Simulation summary

At the PBE level, the (11$\bar{2}$0) surface of SiSn$_{3}$ (space group R3m) (9.0 Å layer with hydrogen surface passivation) shows an ionisation energy of 4.61 eV.
At the PBE+D3(BJ) level, a Va$_{\mathrm{Te}}^{0}$ center in Sb$_{2}$Se$_{2}$Te (space group R3m) (biaxial ε$_{∥}$ = +3% on (0001), 35 atoms/cell) shows an average outward relaxation of the first-neighbor shell around the defect of -0.124 Å and a maximum change in position of a host atom of 0.165 Å.
At the LDA level, a neutral Sn vacancy (site 1 of 3) in Sn3SiGe4 (space group P3m1) (32-atom cell) shows a DOS within ~0.4 eV of E$_{F}$ of 0.242 states/eV per atom.
At the PBEsol level, the (11$\bar{2}$0) surface of Al$_{2}$Ga$_{2}$InSb$_{5}$ (space group R3m) (6.6 Å thick film) shows an average nearest-neighbor distance of 2.669 Å, a slab thickness between the outermost nuclei of 5.216 Å and a shortest interatomic contact of 2.631 Å.
According to r²SCAN, the (1 0 0) surface of hafnium oxide (HfO$_{2}$) (space group P4$_{2}$/nmc) (3.5 Å thick film) has an electron affinity (EA) of 1.96 eV. In experiments on HfO2 (phase not stated), the electron affinity is 2.7 eV.
At the PBE level, Ba$_{2}$CaMoO$_{6}$ (space group I4/m) shows a lattice parameter along the a axis of 5.952 Å and a lattice parameter c of 8.501 Å. When Ba2CaMoO6 (I4/m) is measured, a = 5.901, c = 8.393 Å (tetragonal tilted double perovskite (a0a0c-), 10 K, TOF neutron powder diffraction).
According to SevenNet-0 (machine-learned potential), a Va$_{\mathrm{Mo}}^{0}$ center in MoTa (space group Cmmm) (32-atom supercell, Ta-rich conditions) has a ΔE$_{f}$ of 2.20 eV.
At the vdW-DF-C09 level, I$_{3}$P$_{3}$Sc$_{8}$ (space group P$\bar{1}$) shows a DOS within ~0.4 eV of E$_{F}$ of 0.806 states/eV per atom.
At the LDA level, the (10-11) surface of Co2Ni2Cu (space group R-3m) (8.5 Å film) shows an E$_{vac}$ − E$_{F}$ of 4.76 eV.
According to r²SCAN, BaO$_{3}$Re (space group Pm$\bar{3}$m) has a lattice parameter along the a axis of 4.032 Å.
At the PBEsol level, a Va$_{\mathrm{Si}}^{0}$ center (site 1 of 2) in GeN$_{4}$Si$_{2}$ (space group Cc) (cell size N$_{atoms}$ = 28) shows an average outward relaxation of the first-neighbor shell around the defect of 0.167 Å and a maximum change in position of a host atom of 0.262 Å.
According to r²SCAN, a Va$_{\mathrm{Ag}}^{0}$ center (site 7 of 10) in Ag$_{10}$Cu$_{2}$SbSn$_{3}$ (space group Pm) (cell size N$_{atoms}$ = 32) has a DOS within ~0.4 eV of E$_{F}$ of 0.280 states/eV per atom.
According to SevenNet-0+D3(BJ) (machine-learned potential), a sheet of BaSnF4 (space group P4/nmm) (1 layer) has a ΔE$_{f}$ of -3.11 eV atom⁻¹.
At the PBE level, a neutral In interstitial in In3GaO6 (space group R3) (40-atom cell) shows a maximum change in position of a host atom of 0.680 Å.
According to r²SCAN, HfO$_{8}$TiZr$_{2}$ (space group I$\bar{4}$) has a density of 6.758 g cm⁻³, an average nearest-neighbor distance of 1.973 Å, a lattice parameter along the a axis of 5.028 Å, a lattice parameter c of 10.44 Å, a mean separation ⟨d⟩ between zirconium and its 4 closest neighbors of 2.126 Å and a mean separation ⟨d⟩ between titanium and its 4 closest neighbors of 1.856 Å.
At the r²SCAN level, In6PAs5 (space group Pm) (remark: doubtful: the gap is so narrow that the bands may be inverted) shows an electron effective mass of 0.02 m_0.